Simulation summary

STeY$_{2}$ (space group R3m, #160) was studied in DFT (r2SCAN), where its modulus of rigidity (G) equals 49 GPa and its Young's modulus E equals 122 GPa.
Within DFT (r2SCAN), GeMg$_{2}$N$_{4}$Si (space group I$\bar{4}$, #82) is found to have a magnetic moment of 0.00 μB/atom.
Rb$_{2}$S$_{4}$SnZn(100) surface (space group I$\bar{4}$, #82) was studied in DFT (r2SCAN), where its VBM depth below vacuum equals 5.96 eV.
Within DFT (r2SCAN), TaAu (space group P4/mmm) is found to have a modulus of rigidity (G) of 83 GPa and a Young's modulus E of 221 GPa.
Within r2SCAN+rVV10, orthorhombic lanthanum lutetium oxide(100) surface is found to have a χ (semilocal DFT) of 0.99 eV and a VBM depth below vacuum (semi-local functional) of 5.66 eV.
clinopyroxene zinc metasilicate was studied in hybrid DFT (HSE06), where its computed E$_{gap}$ equals 5.55 eV.
La$_{2}$O$_{4}$ (space group C2/m, #12) was studied in DFT (r2SCAN), where its formation enthalpy equals -3.14 eV per atom.
Within r2SCAN+D4, IrPt (space group R$\bar{3}$m, #166) is found to have a compression modulus of 326 GPa. In the lab, Ir0.5Pt0.5 (fcc solid solution, Fm-3m) shows a bulk modulus of 321 GPa (300 K, synchrotron XRD in diamond anvil cell).
Within DD-r2SCANH with spin-orbit coupling, rutile SnO2 (space group P42/mnm) is found to have a DD-r²SCANH E$_{g}$(min. direct) − E$_{g}$(fundamental) of 0.00 eV.
Al$_{2}$S$_{2}$Se$_{2}$Zn (space group C2, #5) was studied in DFT (r2SCAN), where its computed E$_{gap}$ equals 3.01 eV.
CaO$_{4}$Y$_{2}$ (space group Fd$\bar{3}$m, #227) was studied in hybrid DFT (HSE06), where its computed E$_{g}$ (direct) equals 5.93 eV, its computed E$_{g}$ (with SOC) equals 5.81 eV, its volumetric mass density equals 4.25 g/cc and its E$_{compound}$ − E$_{competing}$ phases equals 43 meV/atom.
Within DFT (r2SCAN), AlIr$_{4}$Sc$_{3}$ (space group Pmmm, #47) is found to have a compression modulus of 194 GPa.